ceria (cerium(IV) oxide), -2% [110] uniaxial strain; PBE+D3(BJ)+SOC; calculated energy band gap: 1.8 eV; vs measured: unstrained CeO2 (fluorite, Fm-3m): band gap 3.2 eV (single crystal, UV-visible absorption)
Pb<sub>3</sub>Se<sub>2</sub>Te (P-3m1), +0.75% biaxial strain parallel to (0001); LDA (VWN); calculated energy band gap: 0.3 eV
InGa<sub>3</sub>Se<sub>2</sub>S<sub>2</sub> (P3m1), +2.4% biaxial strain parallel to (10-10); HSE06@PBE; calculated energy band gap: 1.4 eV
La2InAl2Sb (Imm2), -2% biaxial strain in the (001) plane; r2SCAN; calculated energy band gap: 0.0 eV
CoPt (P4/mmm), on the lattice of PdPt; PBE; calculated energy band gap: 0.0 eV; vs measured: unstrained CoPt (phase not stated): band gap 0 eV (metallic, no gap)
ordered In<sub>0.25</sub>Ga<sub>0.75</sub>P (R3m), -1.2% [1-100] uniaxial strain; LDA; calculated energy band gap: 0.9 eV
In<sub>4</sub>GaAlAs<sub>6</sub> (indium gallium aluminum arsenide) (Cm), constrained to the In<sub>4</sub>GaAlP<sub>6</sub> lattice; LDA; calculated energy band gap: 0.7 eV
Ga5PAsSb3 (R3m), on the lattice of In5PAsSb3; PBEsol; calculated energy band gap: 0.0 eV
InGaO<sub>3</sub> (indium gallium oxide) (R32), +3% biaxial strain parallel to (10-10); HSE06@PBE; calculated energy band gap: 2.9 eV; vs measured: unstrained InGaO3 (β-Ga2O3 type, C2/m): band gap 3.3 eV (approximate)
Hf2ZrSi2N5 (I4/mmm); vdW-DF; calculated energy band gap: 0.0 eV
cubic BaZrO3 (Pm-3m), -1.5% biaxial strain in the (001) plane; GW (G0W0@PBEsol); calculated energy band gap: 4.7 eV; vs measured: unstrained BaZrO3 (cubic perovskite, Pm-3m): band gap 5.3 eV
SnHfSiO<sub>6</sub> (P2), -2% biaxial strain parallel to (001); PBEsol; calculated energy band gap: 3.3 eV
WMoS4 (P-6m2), at 0.5 GPa; GW (G0W0@PBE); calculated energy band gap: 1.2 eV; vs measured: WMoS4 (alloy, P63/mmc) at ambient pressure: band gap 1.4 eV (photoluminescence at ambient conditions)
Fe-Co-Ni compound FeCoNi<sub>2</sub> (Fm-3m); r2SCAN; calculated energy band gap: 0.0 eV
vanadyl molybdate (Amm2); PBE; calculated energy band gap: 0.0 eV; vs measured: VMoO5 (P4/n): optical gap 0.9 eV (direct allowed extrapolation, lower of two edges, photoacoustic spectroscopy)
MgTi<sub>11</sub>Si<sub>8</sub> (magnesium titanium silicide) (P4/m), +1.6% biaxial strain parallel to (001); PBE; calculated energy band gap: 0.0 eV
YGa<sub>2</sub>N<sub>3</sub> (yttrium gallium nitride) (Cmcm), constrained to the YSc<sub>2</sub>N<sub>3</sub> lattice; PBE; calculated energy band gap: 0.0 eV
beta-indium(II) selenide; HSE06@PBE; calculated energy band gap: 1.0 eV; vs measured: band gap 1.28 eV
Sc<sub>2</sub>PbSe<sub>4</sub> (scandium lead selenide) (Pnma), constrained to the Sc<sub>2</sub>PbS<sub>4</sub> lattice; PBE; calculated energy band gap: 1.0 eV
ordered Ta<sub>0.5</sub>Nb<sub>0.5</sub>C (Cm); TPSS; calculated energy band gap: 0.0 eV
FeSi-type ruthenium monosilicide (P2<sub>1</sub>3); PBEsol; calculated energy band gap: 0.2 eV; vs measured: band gap 0.31 eV (activated resistivity)
In3GaSe3S (P3m1), +1.5% biaxial strain in the (0001) plane; GW (G0W0@PBE); calculated energy band gap: 0.7 eV
AlB<sub>5</sub>N<sub>6</sub> (P31m); optB88-vdW; calculated energy band gap: 5.4 eV
NbWS<sub>2</sub>Se<sub>2</sub> (P-6m2), +1% biaxial strain parallel to (0001); rev-vdW-DF2; calculated energy band gap: 0.0 eV
K<sub>2</sub>NiAs<sub>2</sub> (potassium nickel arsenide) (Cmcm); HSE06 (remark: doubtful: the step to a band edge, which was taken from another method's bands, may not hold here); calculated energy band gap: 1.4 eV
Pb<sub>2</sub>HfTiO<sub>6</sub> (lead hafnium titanium oxide) (Fm-3m), +2.4% axial strain along [110] at fixed cross-section; r2SCAN; calculated energy band gap: 2.7 eV
Y<sub>2</sub>GaAlN<sub>4</sub> (yttrium gallium aluminum nitride) (Pmm2), constrained to the In<sub>2</sub>GaAlN<sub>4</sub> lattice; mBJ; calculated energy band gap: 2.1 eV
ScGaAl<sub>2</sub>N<sub>4</sub> (scandium gallium aluminum nitride) (Pm); GW (G0W0@PBE); calculated energy band gap: 4.2 eV
BaHfSn<sub>2</sub>O<sub>7</sub> (barium hafnium tin oxide) (Imma), constrained to the BaHfTi<sub>2</sub>O<sub>7</sub> lattice; HSE06; calculated energy band gap: 4.4 eV
GeSi5N8 (I-4); PBEsol; calculated energy band gap: 3.6 eV
InGaTe2, sheet; HSE06@PBE; calculated energy band gap: 1.8 eV
lead zirconate titanate 50/50 (Pmm2); PBE; calculated energy band gap: 2.4 eV